DFT results

Calculations on NaAg2BiS4 (I-42m) with LDA yield an average volume per atom of 24.5 A^3/atom.

Calculations on CuAu-ordered GaP0.5As0.5 (+0.5% biaxial strain in the (001) plane) with PBE yield an average volume per atom of 22.4 A^3/atom.

With SevenNet-0 (machine-learned potential), we obtain for BaPb3Al2Bi2O12 (I4mm) an average volume per atom of 13.9 A^3/atom.

Measurements on unstrained MnS (F-43m) find a volume of 21.95 Å³/atom (diffraction). With r2SCAN, we obtain for manganese sulfide (R-3m) (+1.6% uniaxial strain along [0001]) an average volume per atom of 17.3 A^3/atom.